Calculated properties

Cu2CdO4 [I41/a, No. 88] / WC (remark: doubtful: the gap is so narrow that the bands may be inverted) / hole mass (harmonic mean over directions): 2.976 m_e
D019 Mn3Ge, +1.5% [0001] uniaxial strain, lateral dimensions fixed / r²SCAN / net moment: 2.65 μB per atom [expt.: unstrained Mn3Ge (D0_22, I4/mmm): saturation moment per atom 0.23 μB (298 K, composition Mn3.4Ge)]
Bi2RuFeO6 [C2/m, No. 12] / MACE-MPA-0 (machine-learned potential) (remark: without LO-TO splitting) / top optical phonon: 577 cm⁻¹
Sr2Sc2O5 [P4/mmm], -1% uniaxial strain along [100] / SCAN+rVV10 (remark: doubtful) / hole mass (harmonic mean over directions): 1.163 m_e
Nb3Sb2 [R-3m] / PBEsol / energy of formation: -0.24 eV per atom
WMnFeZn [F-43m] / PBEsol / elastic Debye temperature: 440.0 K
C7H9NO2S [P1, No. 1] / r2SCAN+D3(BJ) (remark: doubtful: the cell isn't fully relaxed) / volume: 9.4 Å³ per atom [expt.: volume 10.14 Å³/atom (295 K, diffraction)]
calcite-type manganous carbonate / LDA / net moment: 0.00 μB per atom
scandium monophosphide [P63/mmc, No. 194] / revTPSS / density of states within about 0.2 eV of the Fermi level: 0.158 states/eV per atom / mean Fermi velocity: 4.939 10⁵ m/s
FeBSi [C2/m, No. 12] / r²SCAN / net moment: 0.23 μB per atom
IrRhZnAl [F-43m, No. 216] / rev-vdW-DF2 (remark: doubtful) / density of states within about 0.4 eV of the Fermi level: 0.313 states/eV per atom
HfZrSeO5 [Pm] / RPA@r2SCAN / energy of formation: -2.49 eV per atom
rock-salt SnSe [Fm-3m] / PBEsol / energy relative to the I4/mmm structure: -56.35 meV/atom
Sc2NbSbO8 [Cmmm] / PBEsol / mean electron mass: 0.70 electron masses
Ti2CoN2 [I4/mmm], on the lattice of Hf2CoN2 / PBEsol / density of states within about 0.2 eV of the Fermi level: 0.462 states/eV per atom / spin polarisation near the Fermi level: 16.64 %
YMn2C2 [I4/mmm, No. 139], spins antiparallel between neighbouring (110) planes / PBEsol / density of states within about 0.4 eV of the Fermi level: 0.895 states/eV per atom / largest spin moment on one atom: 0.000 μB / energy relative to the ferromagnetic start: 11.57 meV per Mn atom